DFT results

rVV10 gives AtNdO [No. 129] a volume per atom of 27 Å3/atom.
r2SCAN+SOC gives GaPt<sub>3</sub>Y<sub>4</sub> [No. 25] (ε<sub>biax</sub> = -1% in the (001) plane) a density of electronic states g(E) within roughly 0.2 eV on either side of the Fermi level of 0.665 states/eV per atom.
rev-vdW-DF2 gives ordered Sn<sub>0.375</sub>Si<sub>0.625</sub>C [No. 156] (using the Ge<sub>3</sub>Si<sub>5</sub>C<sub>8</sub> cell parameters) a density of electronic states g(E) within roughly 0.4 eV on either side of the Fermi level of 0.203 states/eV per atom.
PET-OMat-S (machine-learned potential) predicts that FeNi5 [P4/mmm] has a volume per atom of 11 Å3/atom.
DFT-r2SCAN predicts that ordered Zr<sub>0.75</sub>Ti<sub>0.25</sub>O<sub>2</sub> [No. 121] (ε<sub>biax</sub> = +1.6% in the (001) plane) (remark: doubtful) has an effective mass of electrons of 2.61 mₑ.
DFT-HSE06 predicts that CdO [R3m] has a computed smallest direct gap of 1.061 eV. Experiment gives CdO (Fm-3m) a smallest direct gap of 2.22 eV (polycrystal, optical, degenerate n-type, annealed at 800 C, Burstein-shifted, photocurrent spectroscopy).
RPA@r2SCAN predicts that Pt<sub>2</sub>Tl<sub>3</sub> [No. 164] has an enthalpy of formation of 0.0 eV/atom.
OFR2 gives AlRu<sub>5</sub>Ti<sub>4</sub> [No. 123] a density of electronic states g(E) within roughly 0.2 eV on either side of the Fermi level of 0.240 states/eV per atom.
BEEF-vdW gives Mo<sub>3</sub>S<sub>4</sub>Te<sub>4</sub>W [No. 187] an enthalpy of formation of -0.5 eV/atom.
DFT-r2SCAN gives A15 Cr<sub>3</sub>Pt [No. 223] a volume per atom of 12 Å3/atom. Experimentally, it has a volume of 13.08 Å³/atom (diffraction).
DFT-r2SCAN predicts that trigonal In4GaAlN6 [P3, no. 143] ([11-20]–[1-100] shear strain: +3%) has a ΔE vs. the undeformed cell of 2.804 meV/atom and a σ<sub>shear</sub> of 2.163 GPa.
DFT-r2SCAN predicts that B<sub>2</sub>Ir<sub>2</sub>Sr [No. 70] (ε<sub>biax</sub> = +4.5% in the (001) plane) has a lattice parameter along the a axis of 6.340 angstrom, a b of 9.860 angstrom, a cell parameter along the c axis of 10.26 angstrom, a ρ of 10.22 g/cm^3, a mean NN distance of 2.317 angstrom and a d<sub>min</sub>(B–first shell) of 2.119 angstrom. Measurements on B2Ir2Sr (Fddd) find a = 10.723 Å (on the paper's own axes).
HISS gives Sc4SbS2 [Cmcm] a computed energy band gap of 0.0 eV.
DFT (LDA) predicts that AlMn<sub>3</sub>Ta<sub>2</sub> [No. 123] (ε<sub>biax</sub> = -2.4% in the (110) plane) has a computed energy band gap of 0.0 eV.
DFT-PBEsol gives CoMn<sub>4</sub>Ta<sub>5</sub> [No. 123] an electron spin polarization in an energy window around E<sub>F</sub> of 16.54 %, a modulus of rigidity (Hill average) of 101.7 GPa, a VRH Young's modulus of 268.7 GPa, a C<sub>11</sub> of 449.2 GPa, a C<sub>12</sub> of 147.0 GPa and a C<sub>13</sub> of 160.9 GPa.
SOGGA gives PdSi<sub>2</sub>Zr<sub>2</sub> [No. 12] an enthalpy of formation of -1.1 eV/atom.
BEEF-vdW predicts that Ag<sub>3</sub>FrRb<sub>2</sub>Sb<sub>2</sub> [No. 166] has a modulus of rigidity (Hill average) of 7.86 GPa, a VRH Young's modulus of 20.11 GPa, a C<sub>11</sub> of 24.92 GPa, a C<sub>12</sub> of 8.22 GPa and a C<sub>13</sub> of 11.02 GPa.
PET-OMat-S (machine-learned potential) gives Fe<sub>3</sub>In<sub>4</sub> [No. 12] (at 12 GPa) a volume per atom of 17 Å3/atom.
HISS gives Al3Cu3SeS5 [P31m] an effective mass of electrons of 0.33 mₑ.
DFT-HSE06 gives Ba<sub>2</sub>LaNbO<sub>6</sub> [No. 12] (+3% [010]/[100] shear strain) a mean NN distance of 2.172 angstrom, a d<sub>min</sub>(Ba–first shell) of 2.695 angstrom and a maximum distance from Ba to its first-shell neighbors of 2.950 angstrom.
DFT-PBEsol gives Ni<sub>3</sub>Se<sub>2</sub> [No. 63] (using the Ni<sub>3</sub>S<sub>2</sub> cell parameters) a density of electronic states g(E) within roughly 0.2 eV on either side of the Fermi level of 0.636 states/eV per atom.
HSE12 predicts that Ce2Ir3PdSi4 [P-4m2] has a computed energy band gap of 0.0 eV.
DFT-r2SCAN predicts that Rh2Li3 [R-3m] (at 4 GPa) has a lattice parameter along the a axis of 2.684 angstrom, a cell parameter along the c axis of 33.81 angstrom, a ρ of 5.353 g/cm^3, a mean NN distance of 2.606 angstrom and a ⟨d⟩ from the Li site to its 12 NNs of 2.746 angstrom.
r2SCAN-L predicts that Au<sub>6</sub>CrHf [No. 123] (remark: not the ground state) has a total magnetic moment per atom of 0.6 μB per atom.